{"formula": "(S4Br2)(BBr3)2", "sg": "P1", "xc": "r²SCAN+D4", "formation energy [eV atom⁻¹]": -0.3}
{"formula": "EuPdPt", "sg": "Cmcm", "xc": "r2SCAN", "bulk modulus B0 [GPa]": 122}
{"formula": "VNi2Ru", "sg": "P4/mmm", "xc": "r2SCAN", "mass density [g/cm³]": 9.50, "atomization energy per atom [eV atom⁻¹]": 5.28, "density of states at the Fermi level [per eV per atom]": 0.45}
{"formula": "BaPtS3", "sg": "P63/mmc", "xc": "r²SCAN+rVV10", "mean atomic volume [Å³ per atom]": 23}
{"formula": "H6Si2O", "sg": "Imm2", "xc": "PBE", "mass density [g/cm³]": 0.72, "formation energy ΔEcp relative to the most competing phases [meV/atom]": 56, "atomization energy per atom [eV atom⁻¹]": 3.28}
{"formula": "(XeF5)(BF4)", "sg": "P4/n", "xc": "r²SCAN+D4", "formation energy [eV atom⁻¹]": -1.6}
{"formula": "MgZrS2", "sg": "P63/mmc", "xc": "r2SCAN", "computed minimum direct energy gap [eV]": 1.23}
{"formula": "BaB2C2", "sg": "I4/mcm", "xc": "r2SCAN", "mass density [g/cm³]": 4.57, "formation energy ΔEcp relative to the most competing phases [meV/atom]": 7}
{"formula": "SnTa2O6", "sg": "C2/c", "measured": "SnTa2O6 (Cc): volume = 12.85 Å³/atom (diffraction)", "xc": "r2SCAN", "mean atomic volume [Å³ per atom]": 13}
{"formula": "Cs2HfCl6", "sg": "Fm-3m", "xc": "r²SCAN0", "formation energy [eV atom⁻¹]": -2.4}
{"formula": "Rb2LiTaO4", "sg": "Cmc21", "xc": "HSE06", "computed minimum direct energy gap [eV]": 5.51}
{"formula": "Mn4Sb3As", "sg": "P63/mmc", "xc": "r2SCAN", "maximum on-site magnetic moment [μB]": 3.91, "saturation magnetic polarisation Js [T]": 1.05, "spin polarization ratio at the Fermi energy (absolute value) [%]": 8, "lowest energy among non-FM spin configurations, referenced to FM [meV per magnetic atom]": 118}